HSE06 hybrid DFT run on CdZn3O4 (space group P-4m2), +1% uniaxial strain along [001] finished: atomic volume = 12.9 Å3/atom
DFT (PBEsol) run on YAuAgIn (space group F-43m) finished: K_0 = 99 GPa
r2SCAN meta-GGA run on SnSiGe2 (space group Fmm2), +1.5% biaxial strain in the (010) plane finished: lattice constant a = 4.194 Å, b = 9.793 Å, c = 10.44 Å, theoretical density = 4.524 g/cc, average nearest-neighbor distance ⟨d_NN⟩ = 2.476 Å, minimum first-shell coordination distance d_min of Si = 2.437 Å
DFT (PBEsol) run on ScCoH6 (space group R-3m) (remark: without LO-TO splitting) finished: highest-frequency Γ mode without LO–TO splitting = 2004 1/cm
r2SCAN meta-GGA run on La3CuSnSe7 (space group P63), -1.5% uniaxial strain along [11-20] finished: atomic volume = 26.6 Å3/atom
r2SCAN meta-GGA run on Nb7Cu (space group P4/mmm), on the lattice of Nb7Au finished: average nearest-neighbor distance ⟨d_NN⟩ = 2.854 Å, mean distance between the copper site and the 14 closest atoms = 3.043 Å
r2SCAN meta-GGA run on SrCuO2 (space group Cmcm) finished: theoretical density = 5.641 g/cc, average nearest-neighbor distance ⟨d_NN⟩ = 2.102 Å, lattice constant a = 3.392 Å, b = 11.30 Å, c = 5.629 Å, Cu–neighbour distance averaged over the 4 closest atoms = 1.945 Å [measured: density 5.32 g/cm³ (single crystal, X-ray density), a = 3.57, b = 16.32, c = 3.91 Å (300 K, on the paper's own axes)]
PET-OMAD-S+D3(BJ) (machine-learned potential) run on LuScTe2BrCl (space group Pmm2), +1.5% biaxial strain in the (001) plane (remark: without LO-TO splitting) finished: highest-frequency Γ mode without LO–TO splitting = 276 1/cm
DFT (PBEsol) run on SrSe4 (space group Cmmm) finished: atomic volume = 26.9 Å3/atom
HSE06 hybrid DFT run on Hf2Zn2Sn (space group Cmmm) finished: K_0 = 113 GPa
HSE06 hybrid DFT run on CsRbGeBr2Cl2 (space group I4mm) finished: enthalpy of formation = -1.48 eV per atom
HSE06+D3(BJ) run on Pt3TeS3Se2 (space group P3m1) finished: atomic volume = 18.3 Å3/atom
PET-OMat-S (machine-learned potential) run on SnSi3 (space group P-3m1), at 4.5 GPa finished: orientation-averaged phonon thermal conductivity at 300 K = 30.45 W m-1 K-1, phonon thermal conductivity perpendicular to the c-axis at 300 K = 34.50 W m-1 K-1, κ_L along the c axis at 300 K = 22.36 W m-1 K-1, orientation-averaged phonon thermal conductivity at 300 K for isotopically pure material = 32.42 W m-1 K-1
PET-OMat-S (machine-learned potential) run on Li3CeBi2 (space group P-3m1), +1.5% biaxial strain in the (10-10) plane, other dimensions held (remark: without LO-TO splitting) finished: highest-frequency Γ mode without LO–TO splitting = 339 1/cm
DFT (PBEsol) run on HfLiZn (space group P-6m2), on the lattice of HfCuZn finished: average nearest-neighbor distance ⟨d_NN⟩ = 2.600 Å, mean distance between the lithium site and the 3 closest atoms = 2.470 Å
PBEsol+DMFT run on Sr2Ru4Si3Ge (space group Amm2) finished: max. long-lived d moment (PM state) = 0.025 μB, highest instantaneous on-site magnetic moment of the d electrons = 1.403 μB, QP mass enhancement = 1.094
PET-MAD-S 1.6 (machine-learned potential) run on TiTaNbIr (space group F-43m), -1% biaxial strain in the (001) plane finished: strain energy per atom = 3.077 meV per atom, half-trace of the in-plane stress tensor (compression negative) = -3.032 GPa
SevenNet-0 (machine-learned potential) run on Ca2SnSe2S2 (space group Pbam) finished: aggregate shear-wave velocity V_S = 2.040 km s⁻¹, Debye temperature from elastic constants = 229.4 K
r2SCAN meta-GGA run on Sc5FeSe6 (space group P-31m), on the lattice of Sc5FeTe6 finished: magnetic moment per atom = 0.26 μ_B/atom
DD-r2SCANH run on YTaO4 (space group I41/amd), on the lattice of YVO4 finished: calculated energy band gap = 7.49 eV [measured: YTaO4 (P2/c): optical gap 5.1 eV (at an unstated temperature, from absorption and luminescence, on a powder)]
LAK run on CaRhO6Br (space group P312) finished: harmonic mean of the directional hole effective masses = 2.028 m_0
PET-OMAD-S (machine-learned potential) run on Sr2Ag (space group I4/mmm) finished: atomic volume = 35.9 Å3/atom
DFT (PBEsol) run on BaIrNiCu (space group R3m), +1.6% biaxial strain in the (0001) plane finished: density of states within about 0.2 eV of the Fermi energy = 0.792 states/eV per atom, Fermi-surface average of v_F = 2.149 10⁵ m/s, strain energy per atom = 9.626 meV per atom, half-trace of the in-plane stress tensor (compression negative) = 4.603 GPa
MACE-MPA-0 (machine-learned potential) run on CsKLi2Sn2S4 (space group Cm) finished: atomic volume = 29.3 Å3/atom